Simulation summary

r²SCAN run on La6UO12 [R-3] finished: calculated min. direct gap = 2.200 eV
HSE run on SnPb2TeO4Br2 [Amm2], +2.4% biaxial strain in the (100) plane, other dimensions held finished: calculated min. direct gap = 2.467 eV, orientationally averaged effective hole mass (harmonic average) = 1.329 m_e, strain energy per atom = 6.474 meV per atom, average of the two in-plane principal stresses (tension taken as positive) = 1.969 GPa
v2-sregTM run on trigonal GaBP2 [P3m1, no. 156], +1.6% (11-20) biaxial strain, out-of-plane dimension fixed finished: calculated min. direct gap = 0.640 eV
ωB97X run on rhombohedral CdHgS2 [R3m, no. 160] finished: calculated min. direct gap = 5.432 eV
AM05 run on rhombohedral Mg3Pb4S3Se4 [R3m, no. 160], +2.25% [11-20]/[0001] shear strain finished: calculated min. direct gap = 0.959 eV
HSEsol+SOC run on monoclinic dibarium trisilicate [P2_1, no. 4], (001) in-plane biaxial strain of -0.75% finished: calculated min. direct gap = 6.203 eV
rev-vdW-DF2 run on monoclinic In2Se3S2 [Cm, no. 8] finished: calculated min. direct gap = 0.898 eV
HSE run on beta-lithium orthotantalate, -3% [100] uniaxial strain finished: calculated min. direct gap = 6.306 eV, strain energy per atom = 2.630 meV per atom, uniaxial stress (tension positive) = -2.766 GPa; vs experimental value: unstrained Li3TaO4 (C2/c): smallest direct gap = 4.85 eV (diffuse reflectance)
revM11 run on rock-salt CdS [Fm-3m], +1.2% biaxial strain in the (111) plane finished: calculated min. direct gap = 7.515 eV; vs experimental value: unstrained CdS (wurtzite, P63mc): band gap = 2.42 eV (at Γ)
HSE06+D3 run on triclinic C4H5BrIN3 [P-1, no. 2] finished: calculated min. direct gap = 3.088 eV
evGW0@PBEsol run on trigonal Sn3Br2I4 [P-3m1, no. 164], P = 2 GPa finished: calculated min. direct gap = 2.301 eV
HSE run on rhombohedral Sn4S6SeTe [R3m, no. 160], +1.8% [11-20]/[0001] shear strain finished: calculated min. direct gap = 1.038 eV, strain energy per atom = 0.650 meV per atom, shear stress component = 0.450 GPa
GGA-PBEsol run on hexagonal Pb3Si3N8 [P-6, no. 174] (remark: doubtful: the gap is so narrow that the bands may be crossed or inverted) finished: calculated min. direct gap = 0.078 eV
HSE run on trigonal Pb5CdSeTe5 [P3m1, no. 156], -2.4% (0001) biaxial strain, out-of-plane dimension fixed finished: calculated min. direct gap = 1.047 eV, orientationally averaged effective hole mass (harmonic average) = 0.164 m_e, average of the two in-plane principal stresses (tension taken as positive) = -2.626 GPa
HSE run on Ba2Ca4TiO8 [I4/mmm], on the lattice of Ba2Sr4TiO8 finished: calculated min. direct gap = 3.998 eV, median energy of optical excitations = 8.847 eV
HISS run on C10H6Ga2F4N4 [C2/m] finished: calculated min. direct gap = 5.475 eV
HSE run on Sn2As2Te5 [P-3m1], -0.5% biaxial strain in the (0001) plane (remark: doubtful) finished: calculated min. direct gap = 0.289 eV
PBEsol0 run on rhombohedral Sc2In2GaN5 [R-3m, no. 166] finished: calculated min. direct gap = 3.742 eV, Hill shear modulus = 116.2 GPa, E_VRH = 297.4 GPa, second-order elastic constant C11 = 421.6 GPa, second-order elastic constant C12 = 149.5 GPa, second-order elastic constant C13 = 111.5 GPa
PBEsol+D3 run on orthorhombic sulfur dioxide [Aea2, no. 41], P = 1 GPa finished: calculated min. direct gap = 2.595 eV
TASK run on Rb2H4AsPO8 [C2] finished: calculated min. direct gap = 6.692 eV
HSE run on rhombohedral Be2Zn2STe3 [R3m, no. 160], +3.38% [11-20]/[0001] shear strain finished: calculated min. direct gap = 1.673 eV, strain energy per atom = 2.490 meV per atom, shear stress component = 1.012 GPa
HSE run on tetragonal Mg2CdZn2Se5 [I-4m2, no. 119] finished: calculated min. direct gap = 2.571 eV
r²SCAN run on cubic calcium fluoride [Fm-3m, no. 225], +3% (110) biaxial strain, out-of-plane dimension fixed finished: calculated min. direct gap = 7.881 eV; vs experimental value: unstrained CaF2 (fluorite, Fm-3m): smallest direct gap = 11.7 eV (single crystal, Γ15-Γ1 interband transition, above exciton peak, reflection spectra)
CAM-B3LYP run on monoclinic Na2NiO3 [C2/m, no. 12] finished: calculated min. direct gap = 5.930 eV